DFT (PBEsol) gives V in Im-3m a bulk modulus of 197 GPa. When V (Im-3m) is measured, the bulk modulus is 161.9 GPa (isothermal).
PET-OMAD-S (machine-learned potential) predicts that monoclinic Mg3Sb2 in C2/m has a bulk modulus of 45 GPa. Measurements on Mg3Sb2 (trigonal CaAl2Si2-type, P-3m1) find a bulk modulus of 38 GPa (300 K, equation of state fit to powder XRD).
DFT (PBEsol) predicts that trigonal NbSiC2 in P3m1 has a bulk modulus of 200 GPa.
DFT (PBEsol) gives tetragonal MgGeN2 in I-42d a bulk modulus of 157 GPa.
DFT (PBEsol) gives Hg4TeS3 in P-43m a bulk modulus of 54 GPa.
PET-OMAD-S (machine-learned potential) gives rhombohedral Bi in R-3m (at 1 GPa) a bulk modulus of 39 GPa. Experimentally, Bi (R-3m) at ambient pressure has a bulk modulus of 32 GPa (298 K).
DFT (PBEsol) gives rock-salt BaS in Fm-3m a bulk modulus of 47 GPa. In experiments on BaS (Fm-3m), the bulk modulus is 55.1 GPa (high-pressure X-ray diffraction).
SevenNet-l3i5 (machine-learned potential) gives GaAlSb2 in C222 (remark: doubtful: the cell is unstable against strain in DFT) a bulk modulus of 52 GPa.
PET-OMAD-S (machine-learned potential) predicts that O3-NaCoO2 in R-3m has a bulk modulus of 152 GPa.
DFT (PBEsol) gives antifluorite Rb2Te in Fm-3m a bulk modulus of 13 GPa.
PET-OMAD-S (machine-learned potential) gives cubic MgAg2In in Fm-3m a bulk modulus of 76 GPa.
DFT (r2SCAN) predicts that tetragonal RuIrCuPt in P4mm has a bulk modulus of 268 GPa.
PET-OMAD-S (machine-learned potential) predicts that CaO (at 4 GPa) has a bulk modulus of 127 GPa. Experiment gives CaO (lime, Fm-3m) at ambient pressure a bulk modulus of 114.7 GPa (single crystal, 298 K, adiabatic).
DFT (PBEsol) predicts that D022 VNi3 in I4/mmm has a bulk modulus of 241 GPa.
DFT (PBEsol) gives B2 VRu in Pm-3m a bulk modulus of 276 GPa.
DFT (PBEsol) predicts that antifluorite Na2Te (-2% uniaxial strain along [001]) has a bulk modulus of 21 GPa.
DFT (PBEsol) gives tetragonal Ga2AlN3 in I-4m2 (+0.5% biaxial strain in the (001) plane) a bulk modulus of 190 GPa.
PET-OMAD-S (machine-learned potential) gives tetragonal MoB a bulk modulus of 283 GPa. Experiment gives MoB (I41/amd) a bulk modulus of 311 GPa (powder, angle-dispersive X-ray diffraction in a diamond anvil cell).
DFT (PBEsol) predicts that tetragonal InAl2P2N in I-4m2 has a bulk modulus of 98 GPa.
EAM (force field) predicts that trigonal Ag2CuAl in P3m1 has a bulk modulus of 106 GPa.
PET-OMAD-S (machine-learned potential) gives AgAl in R-3m a bulk modulus of 97 GPa.
DFT (PBEsol) gives zinc-blende BeSe in F-43m (-1.2% uniaxial strain along [110]) a bulk modulus of 82 GPa. In the lab, unstrained BeSe (zincblende, F-43m) shows a bulk modulus of 92 GPa.
DFT (PBEsol) predicts that MgAgAs in F-43m has a bulk modulus of 75 GPa.
r2SCAN+rVV10 predicts that cristobalite-type BPO4 in I-4 has a bulk modulus of 67 GPa. In experiments on BPO4 (I-4), the bulk modulus is 56 GPa (powder, high-pressure X-ray diffraction).